At the r2SCAN+U level, cubic Ga2Ni3GeO8 [P2_13, no. 198] shows a formation energy from the elements of -1.75 eV/atom. At the r2SCAN+rVV10 level, hexagonal Tl2Te (thallium(I) telluride) [P6_3/mmc, no. 194] shows an average volume per atom of 35.4 Å³ per atom. When Tl2Te (C2/c) is measured, the volume is 32.68 Å³/atom (293 K, diffraction). According to HSE06, h-BN-type zinc oxide [P6_3/mmc, no. 194] has a computed direct band gap of 2.81 eV. In experiments on ZnO (P63mc), the band gap is 3.4 eV (298 K). According to r2SCAN, trigonal Nb3Pb2AgO10 [P3m1, no. 156] has a formation energy from the elements of -2.29 eV/atom. According to r2SCAN, ZnBeSi2N4 [Pc] has an average volume per atom of 9.3 Å³ per atom. According to r2SCAN+rVV10, the (211) orthorhombic MoYB4 surface [Pbam, no. 55] has a VBM depth below vacuum (semi-local functional) of 4.25 eV and an electron affinity (semilocal DFT) of 3.94 eV. According to r2SCAN, hexagonal SnLa3N [P6_3/mmc, no. 194] has a ρ_calc of 6.80 g/cm3, an energy relative to competing phases of 12 meV per atom, an atomisation energy per atom of 5.10 eV/atom and a total DOS at the Fermi energy of 0.63 per eV per atom. At the r2SCAN+rVV10 level, the (001) tetragonal ordered Sr0.5Ca0.5HfO3 surface [P4_2mc, no. 105] (remark: may be polar) shows a surface energy γ of 1.67 J m-2.